{"compound": "ScTiO", "space_group": "P4/nmm", "method": "DFT (r2SCAN)", "ΔHf [eV atom⁻¹]": -2.1}
{"compound": "Cu5Sn2S7", "space_group": "C2", "method": "DFT (r2SCAN)", "mean atomic volume [Å³/atom]": 20, "observed": "volume 19.59 Å³/atom (293 K, diffraction)"}
{"compound": "Cr2AlC MAX phase", "system": "(10-12) face, no spin", "method": "DFT (PBEsol)", "specific surface energy [J m-2]": 2.6}
{"compound": "SrHgCd2GeS6", "space_group": "Cc", "method": "hybrid DFT (HSE06)", "calculated minimum direct energy gap [eV]": 2.75, "calculated band gap with SOC [eV]": 2.74, "ρ [g/cm3]": 4.52, "formation energy with respect to competing phases [meV per atom]": 32}
{"compound": "LiAl6Sb6I", "space_group": "Pmn21", "method": "hybrid DFT (HSE06)", "calculated minimum direct energy gap [eV]": 1.85}
{"compound": "tetragonal Fe-Co compound FeCo8", "space_group": "No. 139", "method": "DFT (r2SCAN)", "ρ [g/cm3]": 8.88, "formation energy with respect to competing phases [meV per atom]": 44, "E_coh [eV atom⁻¹]": 4.73, "DOS(EF) [per eV per atom]": 0.72}
{"compound": "BaIn3Ta4O12", "space_group": "R-3m", "system": "(0001) surface", "method": "DFT (r2SCAN)", "specific surface energy [J m-2]": 0.8}
{"compound": "CuBe4AlO6", "space_group": "P63/mmc", "system": "(11-21) surface", "method": "DFT (PBEsol)", "remark": "may be polar", "specific surface energy [J m-2]": 1.7}